Sn3SiO8 (C2/m)
functional: CHGNet 0.3.0 (machine-learned potential)
volume: 11.3 Å³ per atom

AgInO4Sn (Pmc21)
functional: SevenNet-l3i5 (machine-learned potential)
volume: 13.8 Å³ per atom

ordered Sc0.625Al0.375N (C2/m)
functional: PET-OMat-S (machine-learned potential)
volume: 10.4 Å³ per atom

NbO6Pb2Sn (P4/mmm)
functional: GGA-PBE
volume: 14.8 Å³ per atom

fcc Ru
functional: GGA-PBE
volume: 13.9 Å³ per atom
measured: Ru (P63/mmc): volume 13.57 Å³/atom (diffraction)

BaCO3 (C2/m)
functional: GGA-PBEsol
volume: 15.6 Å³ per atom
measured: BaCO3 (Pnma): volume 15.22 Å³/atom (diffraction)

SeTeW (P63mc)
functional: PBE+D3(BJ)
volume: 21.8 Å³ per atom

NaLiTe2 (P63/mmc)
functional: GGA-PBE
volume: 29.7 Å³ per atom

beta-MgPd3
functional: MACE-MPA-0 (machine-learned potential)
volume: 15.9 Å³ per atom

HfO6Sr2Zr (I4/m), (110)-plane biaxial strain: +1.5%
functional: GGA-PBEsol
volume: 13.9 Å³ per atom

HfO2 (P42/nmc)
functional: optB88-vdW
volume: 11.3 Å³ per atom
measured: HfO2 (P21/c): volume 11.53 Å³/atom (diffraction)

C7Ta6W (C2/m)
functional: GGA-PBEsol
volume: 10.8 Å³ per atom